1. KNbO2S (P4mm), point defect Cs_K, 1 in 6: PBE0@PBE calculated widest band gap in the vicinity of the Fermi level 3.743 eV, calculated electronic gap between occupied and empty levels 3.743 eV
2. GaAl3N4 (R-3m), (11-20) surface, 5.8 Å film: DFT (PBE) EA 4.4 eV
3. zinc-blende ZnSe (F-43m), (110) surface, 8.0 Å film: PBEsol+D3(BJ) EA 3.7 eV; vs expt.: electron affinity = 4.12 eV ((110) face, photoemission ionisation energy minus band gap)
4. HfZrTiSe6 (R3), sheet, 1 layer: PBE+D3(BJ) formation energy per atom -1.1 eV per atom
5. BaAg2SnS4 (I222), (0 1 0) face, 3.6 Å film: HSEsol calculated bandgap 3.1 eV; vs expt.: bulk BaAg2SnS4 (orthorhombic, I222): band gap = 1.88 eV (single crystal)
6. Mg3Zn2O5 (C2/m): DFT (PBE) effective mass of electrons 0.30 m_0
7. BeSnAs2 (R3m): DFT (PBE) unit-cell parameter a 4.005 angstrom, lattice parameter c 19.80 angstrom, theoretical density 5.028 g/cm^3, nearest-neighbor distance averaged over all atoms 2.410 angstrom, shortest interatomic distance 2.343 angstrom
8. antimony(III) telluride (Immm), (1 0 0) face, 8.6 Å film: DFT (PBEsol) (remark: doubtful: the cells may differ in a second way, such as a distortion that only some of them made, so their differences needn't come from the stated change) nearest-neighbor distance averaged over all atoms 2.936 angstrom, geometric slab thickness excluding atomic radii 7.304 angstrom, shortest interatomic distance 2.801 angstrom